{"formula": "In2Te3 (diindium tritelluride)", "sg": "#44", "case": "+1% uniaxial strain along [001]", "xc": "PBE+D3(BJ)", "volume [Å³/atom]": 35.6, "measured": "unstrained In2Te3 (F-43m): volume 35.18 Å³/atom (diffraction)"}
{"formula": "ordered InSe0.75S0.25", "sg": "#156", "xc": "PBEsol+D3(BJ)", "volume [Å³/atom]": 27.1}